DFT results

Within PBE, As1 Cu1 F7 [Imma] is found to have a cell volume per atom of 16.0 Å³/atom.
Within r2SCAN+rVV10, K1 Ni2 Te2 [I4/mmm] is found to have a cell volume per atom of 23.4 Å³/atom.
Within r²SCAN, YRhPdP2 [I-4m2] is found to have a cell volume per atom of 16.0 Å³/atom.
Cr1 Cs1 Te3 Tl2 [Pm] was studied in r²SCAN, where its cell volume per atom equals 40.5 Å³/atom.
Within r²SCAN, Pb1 S6 Ta3 [P6_3/mcm] is found to have a cell volume per atom of 21.8 Å³/atom.
Mn3 P1 Zr2 [P6_3/mmc] was studied in r²SCAN, where its cell volume per atom equals 15.4 Å³/atom.
Nb2 O6 Sr1 [P-3c1] was studied in r²SCAN, where its cell volume per atom equals 14.5 Å³/atom. In experiments on Nb2 O6 Sr1 (P21/c), the volume is 13.18 Å³/atom (diffraction).
BaPa2O6 [P63/mmc] was studied in r²SCAN, where its cell volume per atom equals 14.9 Å³/atom.
Al1 Mn1 Ru1 [P4mm] was studied in r²SCAN, where its cell volume per atom equals 13.6 Å³/atom.
Within r²SCAN, O4 Re1 Ru1 [I4_1md] is found to have a cell volume per atom of 10.7 Å³/atom.
Within HSE06, ordered Cd0.25Zn0.75Te [I-42m] is found to have a cell volume per atom of 30.5 Å³/atom.
Within r2SCAN+U, Cs2 Fe1 Ni1 O4 [P222_1] is found to have a cell volume per atom of 18.1 Å³/atom.